{"compound": "Ga2AlAs2Sb", "space_group": "I-4m2, no. 119", "system": "under biaxial strain of +1% in the (001) plane, other dimensions fixed", "method": "PET-MAD-S 1.6 (machine-learned potential)", "remark": "without LO-TO splitting", "top optical phonon [cm-1]": 353}
{"compound": "Mg2AsI", "space_group": "R3m, no. 160", "method": "PBEsol", "remark": "without LO-TO splitting", "top optical phonon [cm-1]": 344}
{"compound": "β-GaS", "space_group": "P63/mmc, no. 194", "system": "+1.5% equibiaxial strain in (0001)", "method": "PET-MAD-S 1.6+D3(BJ) (machine-learned potential)", "remark": "without LO-TO splitting", "top optical phonon [cm-1]": 357, "observed": "unstrained GaS (β, P63/mmc): highest zone-centre phonon = 360.7 cm⁻¹ (293 K, A1g, Raman-active modes, Raman scattering)"}
{"compound": "Mn2NiGaN", "space_group": "P4/mmm, no. 123", "method": "LDA", "remark": "without LO-TO splitting", "top optical phonon [cm-1]": 698}
{"compound": "Co6Pd", "space_group": "P-3m1, no. 164", "method": "PET-OMat-S (machine-learned potential)", "remark": "without LO-TO splitting", "top optical phonon [cm-1]": 290}
{"compound": "ordered Sc0.5In0.5N", "space_group": "P4/mmm, no. 123", "system": "under uniaxial strain of +1% in the [001] direction", "method": "PET-MAD-S 1.6 (machine-learned potential)", "remark": "without LO-TO splitting", "top optical phonon [cm-1]": 500}
{"compound": "TlGaPAs", "space_group": "Pmm2, no. 25", "system": "under uniaxial strain of +2% in the [001] direction, other dimensions fixed", "method": "PBEsol", "remark": "without LO-TO splitting", "top optical phonon [cm-1]": 302}
{"compound": "CaPbTi2O6", "space_group": "I4mm", "method": "PBE", "remark": "without LO-TO splitting", "top optical phonon [cm-1]": 800}
{"compound": "β-Si3N4", "space_group": "P63/m, no. 176", "system": "under uniaxial strain of -1% in the [1-100] direction", "method": "r2SCAN", "remark": "without LO-TO splitting", "top optical phonon [cm-1]": 1074, "observed": "unstrained Si3N4 (P63/m): highest zone-centre phonon = 1047 cm⁻¹ (Raman)"}
{"compound": "Pb2Si3C5", "space_group": "R3m", "method": "PET-OMAD-S (machine-learned potential)", "remark": "without LO-TO splitting", "top optical phonon [cm-1]": 851}
{"compound": "ZnSO4", "space_group": "F-43m, no. 216", "system": "P = 3 GPa", "method": "PET-OMat-S (machine-learned potential)", "remark": "without LO-TO splitting", "top optical phonon [cm-1]": 1153}
{"compound": "InF3", "space_group": "Pm-3m", "system": "-2% biaxial strain in the (110) plane", "method": "PBE", "remark": "without LO-TO splitting", "top optical phonon [cm-1]": 590}
{"compound": "InGaO3", "space_group": "R32, no. 155", "method": "PBE", "remark": "without LO-TO splitting", "top optical phonon [cm-1]": 598}
{"compound": "ordered Sn0.5Ge0.5Se0.5Te0.5", "space_group": "Pmm2, no. 25", "system": "under biaxial strain of +1.5% in the (001) plane, other dimensions fixed", "method": "PET-MAD-S 1.6 (machine-learned potential)", "remark": "without LO-TO splitting", "top optical phonon [cm-1]": 168}
{"compound": "Ba2CoVO6", "space_group": "Pmm2, no. 25", "method": "PET-OMat-S (machine-learned potential)", "remark": "without LO-TO splitting", "top optical phonon [cm-1]": 701}
{"compound": "CsCl-type CsAu", "system": "under uniaxial strain of +2% in the [110] direction", "method": "PBE", "remark": "without LO-TO splitting", "top optical phonon [cm-1]": 49}
{"compound": "In6P5N", "space_group": "P31m", "method": "MACE-MPA-0 (machine-learned potential)", "remark": "without LO-TO splitting", "top optical phonon [cm-1]": 437}
{"compound": "ordered Mg0.75Zn0.25O", "space_group": "P4/mmm, no. 123", "system": "under uniaxial strain of -3.6% in the [001] direction", "method": "PBE", "remark": "without LO-TO splitting", "top optical phonon [cm-1]": 639}
{"compound": "ordered Ga0.5Al0.5P0.25Sb0.75", "space_group": "P-4m2, no. 115", "method": "MACE-MPA-0 (machine-learned potential)", "remark": "without LO-TO splitting", "top optical phonon [cm-1]": 312}
{"compound": "SnSSe", "system": "ultrathin sheet, cell parameters taken from WSSe", "method": "PBEsol", "remark": "without LO-TO splitting", "top optical phonon [cm-1]": 276}
{"compound": "La2ScAlO6", "space_group": "P4/mmm, no. 123", "method": "MACE-MPA-0 (machine-learned potential)", "remark": "without LO-TO splitting", "top optical phonon [cm-1]": 711}
{"compound": "hexagonal-diamond Ge", "space_group": "P63/mmc, no. 194", "method": "PET-MAD-S 1.6 (machine-learned potential)", "remark": "without LO-TO splitting", "top optical phonon [cm-1]": 291, "observed": "highest zone-centre phonon = 299 cm⁻¹ (4-layer polytype, powder, Raman)"}
{"compound": "ordered Cd0.5Hg0.5Se", "space_group": "P-4m2, no. 115", "system": "under biaxial strain of -4.5% in the (001) plane, other dimensions fixed", "method": "Stillinger-Weber (force field)", "remark": "without LO-TO splitting", "top optical phonon [cm-1]": 264}
{"compound": "ordered GeS0.5Se0.5", "space_group": "R-3m, no. 166", "method": "SevenNet-0 (machine-learned potential)", "remark": "without LO-TO splitting", "top optical phonon [cm-1]": 164}
{"compound": "Ga6SbPTe4", "space_group": "C2/m, no. 12", "method": "PET-MAD-S 1.6 (machine-learned potential)", "remark": "without LO-TO splitting", "top optical phonon [cm-1]": 201}
{"compound": "LiMgPtSn", "space_group": "F-43m, no. 216", "method": "PBEsol", "remark": "without LO-TO splitting", "top optical phonon [cm-1]": 346}
{"compound": "Y4Bi3Sb", "space_group": "Pm-3m, no. 221", "method": "optB88-vdW", "remark": "without LO-TO splitting", "top optical phonon [cm-1]": 153}
{"compound": "HfSnSi2O8", "space_group": "P3, no. 143", "method": "SevenNet-0 (machine-learned potential)", "remark": "without LO-TO splitting", "top optical phonon [cm-1]": 1127}
{"compound": "TaFe6Si6", "space_group": "P6/mmm", "method": "PET-OMat-S (machine-learned potential)", "remark": "not the ground state; without LO-TO splitting", "top optical phonon [cm-1]": 483}
{"compound": "ScAlP2", "space_group": "P3m1", "method": "PBEsol", "remark": "without LO-TO splitting", "top optical phonon [cm-1]": 387}
{"compound": "ordered Cd0.5Mg0.5S", "space_group": "R3m, no. 160", "method": "PBE", "remark": "without LO-TO splitting", "top optical phonon [cm-1]": 325}
{"compound": "La2SSe2", "space_group": "P-6m2", "system": "-1.5% biaxial strain in the (10-10) plane", "method": "PBE", "remark": "without LO-TO splitting", "top optical phonon [cm-1]": 307}